DFT results

* SrCaPb2Te4 (Imma): HSE06 unit-cell edge length a 9.259 Å, lattice parameter b 9.260 Å, c-axis lattice parameter 13.09 Å, ρ_calc 6.227 g cm⁻³, average distance from each atom to its closest neighbor 3.257 Å
* USi3 (Pm-3m): PBEsol unit-cell edge length a 3.985 Å, ρ_calc 8.458 g cm⁻³, average distance from each atom to its closest neighbor 2.818 Å; vs experimental value: a = 4.035 Å (X-ray diffraction), density = 8.15 g/cm³ (cubic, theoretical density)
* Fe3CoN4 (P-43m): r2SCAN unit-cell edge length a 4.209 Å, ρ_calc 6.292 g cm⁻³, average distance from each atom to its closest neighbor 1.818 Å
* chalcopyrite CuGaS2 (I-42d), -1% uniaxial strain along [110]: HSE06 unit-cell edge length a 5.332 Å, c-axis lattice parameter 10.57 Å, ρ_calc 4.362 g cm⁻³, average distance from each atom to its closest neighbor 2.293 Å, min. S–1NN distance 2.286 Å, maximum first-shell bond length around sulfur 2.319 Å; vs experimental value: unstrained CuGaS2 (I-42d): density = 4.369 g/cm³ (single crystal); unstrained CuGaS2 (chalcopyrite, I-42d): a = 5.349, c = 10.47 Å
* Zr6CrSb2 (P-62m): r2SCAN unit-cell edge length a 7.787 Å, c-axis lattice parameter 3.691 Å, ρ_calc 7.220 g cm⁻³, average distance from each atom to its closest neighbor 2.838 Å, min. Cr–1NN distance 2.624 Å, maximum first-shell bond length around chromium 2.624 Å
* beta-GaSe: HSE06+D3 unit-cell edge length a 3.761 Å, c-axis lattice parameter 16.43 Å, ρ_calc 4.906 g cm⁻³, average distance from each atom to its closest neighbor 2.454 Å, min. Se–1NN distance 2.459 Å, maximum first-shell bond length around selenium 2.459 Å; vs experimental value: a = 3.755, c = 15.94 Å (hexagonal), density = 5.03 g/cm³ (hexagonal)
* ZrTe5 (Cmcm), -1% equibiaxial strain in (001): r2SCAN+D3(BJ) unit-cell edge length a 3.976 Å, lattice parameter b 14.60 Å, c-axis lattice parameter 13.73 Å, ρ_calc 6.080 g cm⁻³, average distance from each atom to its closest neighbor 2.880 Å, min. Te–1NN distance 2.760 Å; vs experimental value: ZrTe5 (Cmcm): a = 3.96, b = 14.5, c = 13.78 Å (powder X-ray diffraction, on the paper's own axes); unstrained ZrTe5 (Cmcm): density = 6.079 g/cm³ (298 K, pycnometry)
* Mg3Lu4Al (P4/mmm), -1.2% biaxial strain in the (001) plane: r2SCAN unit-cell edge length a 3.603 Å, c-axis lattice parameter 14.97 Å, ρ_calc 6.834 g cm⁻³, average distance from each atom to its closest neighbor 3.144 Å, min. Mg–1NN distance 3.186 Å, maximum first-shell bond length around magnesium 3.855 Å
* ordered InAs0.875Sb0.125 (R3): PBEsol unit-cell edge length a 10.61 Å, c-axis lattice parameter 12.94 Å, ρ_calc 6.181 g cm⁻³, average distance from each atom to its closest neighbor 2.644 Å, min. In–1NN distance 2.629 Å, maximum first-shell bond length around indium 2.838 Å
* W18O49 (P2/m): r2SCAN unit-cell edge length a 14.05 Å, lattice parameter b 3.786 Å, c-axis lattice parameter 17.72 Å, ρ_calc 7.708 g cm⁻³, average distance from each atom to its closest neighbor 1.885 Å, lattice parameter β (conventional cell) 110.7 degrees; vs experimental value: a = 18.329, b = 3.784, c = 14.037 Å (polycrystal, powder X-ray diffraction, on the paper's own axes), density = 7.78 g/cm³ (monoclinic, X-ray density)
* KLaAs (Imm2), 6 GPa: r2SCAN unit-cell edge length a 4.357 Å, lattice parameter b 4.647 Å, c-axis lattice parameter 16.34 Å, ρ_calc 5.080 g cm⁻³, average distance from each atom to its closest neighbor 3.032 Å, min. As–1NN distance 2.927 Å
* NaBiS2 (R-3m), started as R-3m: PBEsol unit-cell edge length a 4.013 Å, c-axis lattice parameter 20.16 Å, ρ_calc 5.244 g cm⁻³, average distance from each atom to its closest neighbor 2.841 Å, minimum nearest-neighbour distance for Bi 2.819 Å
* GdScO3 (P63/mmc): PBEsol unit-cell edge length a 3.593 Å, c-axis lattice parameter 12.23 Å, ρ_calc 6.076 g cm⁻³, average distance from each atom to its closest neighbor 2.102 Å; vs experimental value: GdScO3 (perovskite, Pnma): density = 6.638 g/cm³ (from unit-cell volume)
* HfGeSi2O8 (P3), -0.8% biaxial strain in the (0001) plane: r2SCAN unit-cell edge length a 5.237 Å, c-axis lattice parameter 9.269 Å, ρ_calc 3.283 g cm⁻³, average distance from each atom to its closest neighbor 1.650 Å, min. Hf–1NN distance 1.924 Å, maximum first-shell bond length around hafnium 1.937 Å
* D019 Fe3Ga (P63/mmc), spins parallel: PBEsol unit-cell edge length a 5.094 Å, c-axis lattice parameter 4.113 Å, ρ_calc 8.526 g cm⁻³, average distance from each atom to its closest neighbor 2.469 Å
* ZnMn2CrO6 (R3), -0.75% biaxial strain in the (0001) plane: r2SCAN unit-cell edge length a 4.951 Å, c-axis lattice parameter 13.66 Å, ρ_calc 5.553 g cm⁻³, average distance from each atom to its closest neighbor 1.930 Å, min. Mn–1NN distance 1.916 Å, maximum first-shell bond length around manganese 2.026 Å
* Sr5N2Se2 (C2/m): HSE06 unit-cell edge length a 14.22 Å, lattice parameter b 5.034 Å, c-axis lattice parameter 8.125 Å, ρ_calc 4.348 g cm⁻³, average distance from each atom to its closest neighbor 2.677 Å, lattice parameter β (conventional cell) 125.0 degrees
* Sc2Cu2Ga (P4/mbm), +2.4% [110] uniaxial strain: r2SCAN unit-cell edge length a 6.967 Å, c-axis lattice parameter 3.501 Å, ρ_calc 5.606 g cm⁻³, average distance from each atom to its closest neighbor 2.592 Å, min. Ga–1NN distance 2.730 Å, maximum first-shell bond length around gallium 2.777 Å
* Co2PtCu (Pmmm): PBEsol unit-cell edge length a 2.595 Å, lattice parameter b 3.643 Å, c-axis lattice parameter 5.061 Å, ρ_calc 13.06 g cm⁻³, average distance from each atom to its closest neighbor 2.451 Å
* PbSi5Ge6 (P3m1), at 0.5 GPa: r2SCAN unit-cell edge length a 3.966 Å, c-axis lattice parameter 19.93 Å, ρ_calc 4.791 g cm⁻³, average distance from each atom to its closest neighbor 2.424 Å, min. Ge–1NN distance 2.386 Å, maximum first-shell bond length around germanium 2.614 Å
* C12O12Ru4S4 (I-43m), 3 GPa: r2SCAN+rVV10 unit-cell edge length a 9.617 Å, ρ_calc 3.244 g cm⁻³, average distance from each atom to its closest neighbor 1.398 Å, min. C–1NN distance 1.140 Å, maximum first-shell bond length around carbon 1.140 Å, volume change -10.50 %
* LiYbS2 (R-3m): PBEsol unit-cell edge length a 3.792 Å, c-axis lattice parameter 18.16 Å, ρ_calc 5.380 g cm⁻³, average distance from each atom to its closest neighbor 2.660 Å; vs experimental value: a = 3.808 Å (tabulated as the in-plane octahedron edge)
* Cu3AgTiTe4 (I222), -1.6% equibiaxial strain in (001): r2SCAN unit-cell edge length a 5.902 Å, lattice parameter b 6.135 Å, c-axis lattice parameter 12.21 Å, ρ_calc 6.435 g cm⁻³, average distance from each atom to its closest neighbor 2.577 Å, min. Ti–1NN distance 2.674 Å
* CaZn2O3 (Immm), at 5 GPa: HSE06 unit-cell edge length a 3.116 Å, lattice parameter b 4.195 Å, c-axis lattice parameter 10.25 Å, ρ_calc 5.422 g cm⁻³, average distance from each atom to its closest neighbor 2.047 Å, min. O–1NN distance 1.922 Å